Computed values

At the PET-OMAD-S (machine-learned potential) level, MgScGaO4 in Imma shows a volume of 11 Å³/atom. At the rVV10 level, MnAl in P4/mmm (at 5 gigapascals) shows a volume of 12 Å³/atom. According to r2SCAN, TiCuAl in P63/mmc has a volume of 15 Å³/atom. According to SevenNet-l3i5+D3(BJ) (machine-learned potential), Tl2Ga2S3Se in R3m has a volume of 28 Å³/atom. At the PET-OMat-S (machine-learned potential) level, zinc-blende MgS shows a volume of 23 Å³/atom. Experiment gives MgS (Fm-3m) a volume of 17.61 Å³/atom (diffraction). According to PBEsol, Mo6As5P in P-62m has a volume of 16 Å³/atom. At the r2SCAN level, ZrRhNiCu in Pmmm shows a volume of 14 Å³/atom. At the rev-vdW-DF2 level, TaIrSi in F-43m shows a volume of 17 Å³/atom. Experiment gives TaIrSi (Pnma) a volume of 14.64 Å³/atom (diffraction). At the PBEsol level, Ti2CuAg3 in P-6m2 shows a volume of 16 Å³/atom. According to r2SCAN, Fe3CoSn8 in P422 (remark: not the ground state) has a volume of 19 Å³/atom. According to PET-OMAD-S (machine-learned potential), rock-salt CdS (ε_[001] = +1.5%, uniaxial) has a volume of 20 Å³/atom. Experimentally, unstrained CdS (F-43m) has a volume of 24.81 Å³/atom (diffraction). At the MACE-MPA-0 (machine-learned potential) level, Ta2W3IrAl2 in P4mm shows a volume of 16 Å³/atom. According to LDA, In4As3Sb in R3m has a volume of 29 Å³/atom. At the LDA level, VF5 in Cc shows a volume of 12 Å³/atom. Measurements on VF5 (Pnma) find a volume of 14.16 Å³/atom (diffraction). At the LDA level, L12 PdCu3 (at 3 gigapascals) shows a volume of 12 Å³/atom. Measurements on PdCu3 (Pm-3m) at ambient pressure find a volume of 12.56 Å³/atom (diffraction). According to Stillinger-Weber (force field), Hg3ZnS3Te in R3m has a volume of 26 Å³/atom. According to LDA, ZnAlAsTe in R3m has a volume of 25 Å³/atom. According to PBEsol, Ba4SbCl5 in Immm has a volume of 37 Å³/atom. According to LDA, Ag2SrSnCl6 in R3 has a volume of 25 Å³/atom. According to r2SCAN, ZnSn2 in Fm-3m has a volume of 25 Å³/atom. At the r2SCAN+rVV10 level, Pb2TeBr2 in R-3m shows a volume of 35 Å³/atom. At the PBEsol level, BaInGe in C2/m shows a volume of 28 Å³/atom. At the r2SCAN+D3(BJ) level, ScSb3Se4S2 in Pm shows a volume of 26 Å³/atom. According to PBEsol, ScIr2Ga4 in R-3m has a volume of 16 Å³/atom.